trigonal Ga5AlSb3As3 (space group P3m1, #156)
functional: r²SCAN-L
calculated bandgap energy: 0.00 eV

trigonal ScAgSe2 (space group P-3m1, #164), +2.25% biaxial strain in the (10-10) plane, other dimensions held
functional: mBJ
remark: doubtful
average electron effective mass: 0.77 m0

rhombohedral MgIn2HfO6 (space group R-3, #148)
functional: r²SCAN0
calculated minimum direct band gap: 5.511 eV

B19 WIr, -1.2% uniaxial strain along [001]
functional: DFT-r2SCAN
V/N: 14.8 Å^3/atom
experimental value: unstrained WIr (Pmma): volume = 14.78 Å³/atom (diffraction)